Calculated properties

Formula  Space group  Method  Average volume per atom [Å3/atom]  experiment
AgCuCl<sub>2</sub>  P3m1, no. 156  PET-OMat-S (machine-learned potential)  23.0  -
cubic cesium lead trifluoride  Pm-3m, no. 221  r2SCAN meta-GGA  22.6  volume = 22.12 Å³/atom (diffraction)